Formula	Space group	Functional	Mean atomic volume [Å³/atom]	measured
rhombohedral Ta<sub>2</sub>AgRbO<sub>6</sub>	R3	DFT (r2SCAN)	16.6	-
orthorhombic CuKSe	Pnma	DFT (PBE)	33.8	CuKSe (P63/mmc): volume 24.06 Å³/atom (diffraction)